Computed values

ordered Sn0.5Si0.5O2 (space group C2/m) (+2% biaxial strain in the (100) plane, other dimensions held) was studied in LDA (remark: doubtful), where its hole mass (harmonic mean over directions) equals 2.433 m_e.
Ga4NPAs2 (space group R3m) was studied in GGA-PBEsol, where its density equals 5.150 g/cm³, its mean distance to the nearest neighbour equals 2.239 Å, its lattice constant a equals 3.775 Å, its lattice constant c equals 37.13 Å and its mean distance from the Ga site to its first shell of neighbours equals 2.316 Å.
Within rSCAN, SbO2F (space group P4/mmm) is found to have a density of states within about 0.2 eV of the Fermi level of 0.092 states/eV per atom.
A free-standing 2D crystal of SnBiSbTe4 (+3% biaxial strain in its plane) was studied in r²SCAN (remark: without LO-TO splitting), where its highest zone-center phonon equals 151 cm-1.
Within PW91, ordered Ge0.25Si0.75 (space group P3m1) (+2.4% biaxial strain in the (0001) plane) is found to have a volume of 22.1 Å³/atom.
Within GGA-PBEsol, DyNiSb (space group F-43m) is found to have a density of 9.260 g/cm³, a mean distance to the nearest neighbour of 2.713 Å, a lattice constant a of 6.266 Å and a mean distance from the Dy site to its 4 nearest neighbours of 2.713 Å. When it is measured, a = 6.298 Å (powder).
FeNiSn2 (space group P6/mmm) (at 6 GPa) was studied in PW91, where its computed band gap equals 0.00 eV.
FeBr3 (ferric bromide) (space group R-3) was studied in rVV10 (remark: without LO-TO splitting), where its highest zone-center phonon equals 203 cm-1.